DFT results

Ta5Nb5Mn2 in Pmm2, #25 (Pmm2 ordered phase, 52% dissimilar pairs) was studied in DFT (LDA) (remark: doubtful: it includes the strain energy of another functional's geometry), where its E − E(Pmmm ordering) equals 5.949 meV atom⁻¹.

Within DFT-PBEsol, Lu2CN2O2 in P-3m1, #164 is found to have a bulk modulus K of 139 GPa.

Within DFT-r2SCAN, Ru2CoSi in F-43m, #216 (at the lattice parameters of Fe2CoSi) is found to have an avg. NN distance r_NN of 2.410 Å and a mean distance between the ruthenium site and the 8 closest atoms of 2.410 Å.

Within PBEsol+D3(BJ), C16H10ZnN4O2 in P-1 is found to have a m_h* (harmonic average over directions) of 2.547 m0.

C7Cl5N in Pc, #7 was studied in HSE06+D3 (remark: doubtful), where its electron band mass equals 3.21 m0.

Hf3VCo4 in P4/mmm, #123 (-1% biaxial strain parallel to (001)) was studied in HISS, where its calculated band gap E_g equals 0.00 eV.

Within DFT-PBEsol, argutite (GeO2) (ε_[100] = +0.5%, uniaxial) is found to have a volume per atom of 9.4 Å^3/atom. As measured, unstrained GeO2 (P42/mnm) has a volume of 9.26 Å³/atom (diffraction).

calcite-type InBO3 in R-3c, #167 (ε_[1-100] = +2%, uniaxial) was studied in DFT-r2SCAN, where its electron band mass equals 0.44 m0.